First-principles data

ordered In₀.₅Ga₀.₅As₀.₅P₀.₅ in Pmc2₁, (010) facet, 21.5 Å thick film | AM05 | E_vac − E_VBM: 4.7 eV
2H-tungsten disulfide in P6₃/mmc, sheet, 3 layers thick | r2SCAN+rVV10 | E_vac − E_VBM: 5.4 eV; vs measured: WS2 (R3m): ionisation energy = 5.74 eV (film, 1 layer)
Sr₄As₂O in I4/mmm, (100) facet, 4.9 Å thick film | PBE | E_vac − E_VBM: 2.7 eV
lithium manganese phosphate in I-4, (100) facet, 4.8 Å thick film | PBEsol | E_vac − E_VBM: 4.6 eV
SnGe in P63mc, (10-10) surface, 7.4 Å film, hydrogen-capped | LDA | E_vac − E_VBM: 4.6 eV
ordered SnSe₁.₂₅S₀.₇₅ in Cm, sheet, 2 layers thick | LDA (remark: doubtful) | E_vac − E_VBM: 6.2 eV
delafossite silver gallium oxide in R-3m, (11-20) facet, 9.0 Å thick film | PBEsol+D3 | E_vac − E_VBM: 5.3 eV
lithium hexafluorotitanate in P4₂/mnm, (001) facet, 4.5 Å thick film | PBE | E_vac − E_VBM: 8.4 eV